crystal	space group	system	functional	remark	result	experimental value
CdMnCl4	-	sheet, +1% uniaxial strain in its plane, at right angles to a shortest lattice vector	DFT (PBEsol)	-	IP 6.20 eV	-
HfTi5O6	P-6, #174	-	LAK	doubtful: it includes the strain energy of another functional's geometry	formation energy from the elements -2.75 eV/atom	-
t-Te	-	-1.5% strain applied along the [11-20] axis	DFT (PBEsol)	-	mean transverse normal strain 0.399 %	-
Fe3CoPt4	C2/m, #12	+1% [001] uniaxial strain, lateral dimensions fixed	PET-OMat-S (machine-learned potential)	-	elastic strain energy 1.451 meV/atom; tension-positive uniaxial stress 3.280 GPa	-
Cu3Sn	Pmmn	-	BLYP	-	volume 15.7 Å3/atom	volume 14.05 Å³/atom (diffraction)
Hf2CrN3	P-3m1, #164	ε_biax = +4.5% in the (0001) plane, all other strains zero	DFT (PBE)	-	mean nearest-neighbour distance 2.258 Å; maximum first-shell bond length around hafnium 2.336 Å	-
LiVNBr	P-6m2, #187	-	DFT (r2SCAN)	-	density of states N(E) averaged over approximately EF ± 0.2 eV 0.211 states/eV per atom; spin polarisation in the vicinity of the Fermi level 90.74 %; maximum local spin moment 1.055 μ_B	-
NbMo3Se8	Pmm2	-1.5% biaxial strain in the (001) plane	r²SCAN+D3(BJ)	-	cell parameter a 3.294 Å; unit cell dimension b 12.67 Å; cell length c 5.824 Å; mass per unit volume 6.919 g/cc; mean nearest-neighbour distance 2.529 Å; smallest first-neighbour distance of molybdenum 2.524 Å	-
anatase (TiO2)	-	ε_biax = +3% in the (100) plane, all other strains zero	DFT (PBEsol)	doubtful	hole effective mass mh* harmonically averaged over directions 1.470 m0	unstrained TiO2 (anatase, I41/amd): hole mass 0.8 m_e (298 K)
BaNaSi4	P2/m, #10	-	WC	-	volume 23.5 Å3/atom	-
TaWCN	P3m1, #156	-	rev-vdW-DF2	-	density of states N(E) averaged over approximately EF ± 0.2 eV 0.300 states/eV per atom; average Fermi velocity 2.912 10⁵ m/s	-
Pb2CuWO6	I4/m, #87	-	DFT (PBEsol)	-	volume 12.6 Å3/atom	-
ordered Sn0.125Ge0.875	Pmm2, #25	-	SevenNet-l3i5 (machine-learned potential)	without LO-TO splitting	maximum zone-center phonon frequency (no LO-TO splitting) 227 cm-1	Sn0.125Ge0.875 (alloy, diamond cubic, biaxially strained, Fd-3m): highest zone-centre phonon 295 cm⁻¹ (film, 125 K, Raman spectroscopy)
rutile FeF2	-	under biaxial strain of +1% in the (001) plane	WC	-	calculated direct band gap 0.468 eV	-
rock-salt MgSe	Fm-3m, #225	-	DFT (r2SCAN)	-	effective mass of electrons 0.30 m0	-
CoF2	P42/mnm	-4.5% biaxial strain in the (001) plane	DFT (PBE)	-	maximum local spin moment 2.624 μ_B	unstrained CoF2 (rutile, P42/mnm): ordered moment 2.57 μB (powder, for Co, neutron diffraction)
Cd3Hg3Be5ZnS12	P31m, #157	-	DFT (PBE)	-	calculated Eg 0.81 eV	-
Cd5SSe2Te2	R3m, #160	-	DFT (PBEsol)	-	mass per unit volume 5.629 g/cc; mean nearest-neighbour distance 2.649 Å; cell parameter a 4.378 Å; cell length c 53.69 Å; mean Cd-site bond distance (CN = 4) 2.686 Å	-
chalcopyrite LiInTe2	-	under biaxial strain of +4.5% in the (001) plane	DFT (PBEsol)	-	volume 33.9 Å3/atom	-
TiSi3O8	Cmmm, #65	-	PW91	doubtful	effective mass of electrons 1.93 m0	-
B11 ZrAg	P4/nmm	-0.5% biaxial strain in the (100) plane	DFT (PBEsol)	-	volume 19.3 Å3/atom	unstrained ZrAg (P4/nmm): volume 19.85 Å³/atom (diffraction)
InGaSeTe2	-	sheet, on the lattice of InSbSeTe2	DFT (PBE)	-	IP 5.12 eV	-
Zr2Al	I4/mcm, #140	same cell size and shape as Zr2Fe	DFT (PBEsol)	-	mean nearest-neighbour distance 2.643 Å; mean Al-site bond distance (CN = 10) 2.762 Å	-
2H-SiC	-	initial structure: wurtzite	revPBE	-	elastic stiffness constant C33 536.8 GPa; elastic stiffness constant C44 156.6 GPa; total-energy difference E − E_P63mc 5.29 meV/atom	-